DFT results

DFT (PBEsol) run on rhombohedral TlBPAs (R3m) finished: lattice constant a = 3.746 Å, length of lattice vector c = 19.47 Å
DFT (PBE) run on EuAl4 (I4/mmm) finished: lattice constant a = 4.334 Å, length of lattice vector c = 11.22 Å, density ρ = 4.096 g/cm^3, mean nearest-neighbor separation = 2.743 Å, shortest interatomic distance = 2.544 Å; vs observed: a = 4.401, c = 11.164 Å (single crystal, single-crystal X-ray diffraction), density = 3.997 g/cm³ (X-ray density)
DFT (PBE) run on chalcopyrite MgSnAs2 (I-42d) finished: lattice constant a = 6.152 Å, length of lattice vector c = 12.08 Å, density ρ = 4.254 g/cm^3, mean nearest-neighbor separation = 2.645 Å, shortest interatomic distance = 2.642 Å
DFT (PBEsol) run on GaSb, slab cut parallel to the (10-10) plane, thickness: approx. 8 Å finished: lattice constant a = 4.307 Å, lattice constant b = 7.097 Å, mean nearest-neighbor separation = 2.612 Å, thickness excluding van der Waals radii = 5.586 Å
DFT (PBE) run on HfNbGa4 (Pmmm), Ta substituting for Nb, 1 in 6 finished: lattice constant a = 2.923 Å, lattice constant b = 4.071 Å, length of lattice vector c = 8.759 Å, average distance from the impurity site to the 14 nearest atoms = 2.972 Å, relative variation of the volume per atom = 0.060 %
DFT (PBEsol) run on In4AlP3As2 (Cm) finished: lattice constant a = 21.53 Å, lattice constant b = 4.156 Å, length of lattice vector c = 5.865 Å, density ρ = 4.795 g/cm^3, mean nearest-neighbor separation = 2.491 Å, β (conventional cell) = 105.8 °
DFT (r2SCAN) run on B6N5P (R3), C substituting for N (site 2 of 3), 1 in 20 finished: lattice constant a = 4.630 Å, length of lattice vector c = 13.34 Å, average distance from the impurity site to the 4 nearest atoms = 1.619 Å, relative variation of the volume per atom = 0.326 %
DFT (PBE) run on Al3BSb2As2 (Pmm2) finished: lattice constant a = 4.041 Å, lattice constant b = 4.050 Å, length of lattice vector c = 11.73 Å
DFT (r2SCAN) run on 6R-CaSi2 finished: lattice constant a = 3.869 Å, length of lattice vector c = 30.38 Å; vs observed: a = 3.855, c = 30.6 Å (C12)
DFT (r2SCAN) run on orthorhombic CSi7 (Pmm2), Al replacing C (Al(C)), substituted fraction x = 1/4 finished: lattice constant a = 3.704 Å, lattice constant b = 7.451 Å, length of lattice vector c = 5.228 Å, average distance from the impurity site to the 4 nearest atoms = 2.433 Å, relative variation of the volume per atom = 4.304 %
DFT (PBEsol) run on Sc2In2GaN5 (R3m) finished: lattice constant a = 3.187 Å, length of lattice vector c = 38.70 Å
DFT (PBE) run on monoclinic Ge2Si (Pm) finished: lattice constant a = 5.644 Å, lattice constant b = 4.009 Å, length of lattice vector c = 12.02 Å
DFT (PBE) run on rhombohedral Sc5N4P (R-3m) finished: lattice constant a = 3.243 Å, length of lattice vector c = 41.80 Å
DFT (PBEsol) run on trigonal GaAl5N6 (P3m1), O replacing N (O(N)) (site 6 of 6), substituted fraction x = 1/24 finished: lattice constant a = 3.131 Å, length of lattice vector c = 15.13 Å, average distance from the impurity site to the 4 nearest atoms = 1.950 Å, relative variation of the volume per atom = 0.789 %
DFT (PBEsol) run on orthorhombic Hg2CdTe3 (Imm2) finished: lattice constant a = 4.602 Å, lattice constant b = 13.79 Å, length of lattice vector c = 6.489 Å, density ρ = 7.232 g/cm^3, mean nearest-neighbor separation = 2.808 Å, shortest interatomic distance = 2.804 Å
DFT (PBEsol) run on cubic Tl2SiF6 (Fm-3m), Hg replacing Tl (Hg(Tl)), substituted fraction x = 1/8 finished: lattice constant a = 8.357 Å, average distance from the impurity site to the 12 nearest atoms = 2.946 Å, relative variation of the volume per atom = -1.437 %
DFT (PBEsol) run on monoclinic B3N2P (Cm), C replacing N (C(N)) (site 1 of 4), substituted fraction x = 1/12 finished: lattice constant a = 10.17 Å, lattice constant b = 2.740 Å, length of lattice vector c = 6.809 Å, average distance from the impurity site to the 4 nearest atoms = 1.621 Å, relative variation of the volume per atom = 0.028 %
DFT (PBE) run on trigonal Ge3Si2C3 (P3m1) finished: lattice constant a = 3.297 Å, length of lattice vector c = 11.78 Å, density ρ = 4.643 g/cm^3, mean nearest-neighbor separation = 1.962 Å, shortest interatomic distance = 1.595 Å
DFT (PBEsol) run on Sc3InN4 (Cmmm) finished: lattice constant a = 6.355 Å, lattice constant b = 9.079 Å, length of lattice vector c = 3.203 Å
DFT (PBEsol) run on Cd2SSe (P3m1) finished: lattice constant a = 4.216 Å, length of lattice vector c = 6.883 Å
DFT (PBEsol) run on rhombohedral Ga5InN6 (R3) finished: lattice constant a = 5.615 Å, length of lattice vector c = 15.80 Å
DFT-LDA run on monoclinic GaIn2N3 (C2/m), +2.25% biaxial strain in the (10-10) plane ({211} of the parent cubic lattice) finished: lattice constant a = 5.378 Å, lattice constant b = 3.234 Å, length of lattice vector c = 7.956 Å
DFT (PBEsol) run on rhombohedral Al4CuRu (R-3m) finished: lattice constant a = 4.084 Å, length of lattice vector c = 20.29 Å, density ρ = 4.633 g/cm^3, mean nearest-neighbor separation = 2.502 Å, shortest interatomic distance = 2.498 Å
DFT (PBEsol) run on alpha-Zr (P6_3/mmc) finished: lattice constant a = 3.178 Å, length of lattice vector c = 5.116 Å, density ρ = 6.771 g/cm^3, mean nearest-neighbor separation = 3.148 Å, shortest interatomic distance = 3.148 Å; vs observed: a = 3.23 Å (hexagonal), density = 6.5 g/cm³ (α)
DFT (r2SCAN) run on tetragonal ThOS (P4/nmm) finished: lattice constant a = 3.977 Å, length of lattice vector c = 6.772 Å, density ρ = 8.685 g/cm^3, mean nearest-neighbor separation = 2.595 Å, shortest interatomic distance = 2.404 Å; vs observed: a = 3.96, c = 6.73 Å (PbFCl type), density = 8.78 g/cm³ (PbFCl type, X-ray density)
DFT (PBE) run on tetragonal InN (I4/mmm), -0.75% biaxial strain in the (001) plane finished: lattice constant a = 3.304 Å, length of lattice vector c = 4.741 Å
DFT-LDA run on willemite-II Si3N4 (I-43d) finished: lattice constant a = 6.426 Å
DFT (PBEsol) run on tetragonal In2CuTe4 (I-4), Si replacing In (Si(In)) (site 1 of 2), substituted fraction x = 1/10 finished: lattice constant a = 5.945 Å, length of lattice vector c = 12.07 Å, average distance from the impurity site to the 4 nearest atoms = 2.561 Å, relative variation of the volume per atom = -0.764 %
rev-vdW-DF2 run on MoWSe4 (P-3m1) finished: lattice constant a = 3.303 Å, length of lattice vector c = 26.13 Å
DFT (PBEsol) run on cubic Fe8NiCo3 (Pm-3m), Ge replacing Fe (Ge(Fe)), substituted fraction x = 1/16 finished: lattice constant a = 5.390 Å, average distance from the impurity site to the 4 nearest atoms = 2.367 Å, relative variation of the volume per atom = 0.250 %
DFT (PBEsol) run on tetragonal ordered Sn0.5Ge0.5O2 (I-4m2) finished: lattice constant a = 3.876 Å, length of lattice vector c = 9.725 Å, density ρ = 5.805 g/cm^3, mean nearest-neighbor separation = 1.925 Å, mean nearest-neighbour (NN) distance of tin for a coordination number of 6 = 2.042 Å
DFT (PBEsol) run on MgZnO2 (P3m1) finished: lattice constant a = 3.265 Å, length of lattice vector c = 5.123 Å